ZrRu2Nb2N5 (Imm2, #44) (at a pressure of 15 GPa) was studied in GGA-PBE, where its unit-cell edge length a equals 3.218 angstrom, its cell parameter along the b axis equals 4.310 angstrom, its unit cell dimension c equals 14.63 angstrom, its ρ_calc equals 8.988 g cm⁻³, its ⟨dNN⟩ equals 2.128 angstrom and its shortest N nearest-neighbour distance equals 2.093 angstrom.

Within GGA-PBEsol, GaAlSb2 (P3m1) (-1% biaxial strain in the (10-10) plane) is found to have a frequency of the lowest Γ-point optical mode (negative values denote imaginary frequencies) of 29.95 cm⁻¹.

Within GGA-PBE, Ta4VCN4 (Cm) (-3% uniaxial strain along [001]) is found to have a V/N of 10.5 A^3/atom.

In4V2O7 (P-3m1) was studied in HSE, where its calculated Eg^dir equals 1.304 eV.

Within SevenNet-l3i5 (machine-learned potential), Hf3SnO8 (I-42m, #121) (remark: without LO-TO splitting) is found to have a highest Γ-point phonon frequency of 700 cm⁻¹.

Si2GeSn (P3m1, #156) (ε_biax = +0.8% in the (11-20) plane) was studied in rSCAN, where its N(E) within ~0.2 eV of EF equals 0.178 states/eV per atom.

HgZnSSe (P4/mmm, #123) was studied in LDA, where its N(E) within ~0.2 eV of EF equals 0.297 states/eV per atom and its mean Fermi velocity ⟨vF⟩ equals 6.999 10⁵ m/s.

Within GGA-PBEsol, TiCoSi (Pnma, #62) (in the ScCoSi lattice) is found to have a N(E) within ~0.4 eV of EF of 0.870 states/eV per atom.

Within rev-vdW-DF2, CdZnSe2 (P-3m1, #164) (in the CdZnTe2 lattice) is found to have an effective mass of electrons of 0.13 m0.

Nb3W2Mo2 (Fmm2, #42) (ε_biax = +2.25% in the (001) plane) was studied in r²SCAN, where its unit-cell edge length a equals 3.275 angstrom, its cell parameter along the b axis equals 4.642 angstrom, its unit cell dimension c equals 31.29 angstrom, its ρ_calc equals 11.71 g cm⁻³, its ⟨dNN⟩ equals 2.738 angstrom and its shortest Nb nearest-neighbour distance equals 2.755 angstrom.

Within r²SCAN, Ca4Cr2O7 (Cmce, #64) is found to have a largest local magnetic moment (spin contribution) of 2.810 Bohr magnetons.

Within GGA-PBEsol, Sn3GeSi2N8 (Imm2, #44) (under +3.38% shear between [001] and [010]) is found to have a ⟨dNN⟩ of 1.947 angstrom, a shortest Sn nearest-neighbour distance of 2.015 angstrom and a maximum distance from Sn to its first-shell neighbors of 2.167 angstrom.

InAl2Sb3 (P3m1, #156) was studied in r²SCAN, where its calculated Eg^dir equals 1.121 eV.

Ga3P2As (Imm2, #44) was studied in GFN1-xTB (tight binding), where its shear modulus (VRH average) equals 36.29 GPa, its Young's modulus (Voigt–Reuss–Hill average) equals 91.74 GPa, its isotropic Poisson ratio (VRH) equals 0.264, its empirical-model Hv equals 5.479 GPa, its isotropic aggregate VP equals 5.205 km s⁻¹ and its transverse sound velocity vt of the polycrystalline aggregate equals 2.947 km s⁻¹.

CoNi2Al2 (Imm2, #44) was studied in r²SCAN, where its N(E) within ~0.2 eV of EF equals 0.878 states/eV per atom.

Within PET-MAD-S 1.6 (machine-learned potential), Si3P4 (P31c, #159) is found to have a shear modulus (VRH average) of 37.48 GPa, a Young's modulus (Voigt–Reuss–Hill average) of 94.52 GPa, a stiffness matrix element C11 of 121.3 GPa, a stiffness matrix element C12 of 44.99 GPa, a stiffness matrix element C13 of 32.53 GPa and a stiffness matrix element C33 of 130.1 GPa.

Within MACE-MPA-0 (machine-learned potential), CaPbSn2O6 (P4/mmm, #123) is found to have a formation energy per atom of -1.87 eV atom⁻¹.

Within SCAN, a freestanding sheet of BiBr3 (bismuth(III) bromide) is found to have a VBM depth below vacuum of 7.62 eV.

PbSi3CGe3 (R3m, #160) (at a pressure of 6 GPa) was studied in r²SCAN, where its N(E) within ~0.2 eV of EF equals 0.122 states/eV per atom.

Within LDA, MoReSe3Te (P3m1, #156) (remark: doubtful: it includes the strain energy of another functional's geometry) is found to have a formation energy per atom of -0.29 eV atom⁻¹.

Within LDA, InGaAsSb (R3m, #160) is found to have a V/N of 27.4 A^3/atom.

Within PBE+D3(BJ), NbMo3S8 (Imm2, #44) (ε_biax = -0.5% in the (001) plane) is found to have a maximum distance from Nb to its first-shell neighbors of 2.443 angstrom and an out-of-plane strain normal to (001) of 0.141 %.

A freestanding sheet of InCl (indium monochloride) was studied in r²SCAN, where its CBM depth below vacuum equals 2.35 eV.

fluorite-type magnesium difluoride was studied in GGA-PBE, where its calculated Eg^dir equals 6.821 eV. Experiment gives MgF2 (P42/mnm) a band gap of 12.4 eV (reflectance).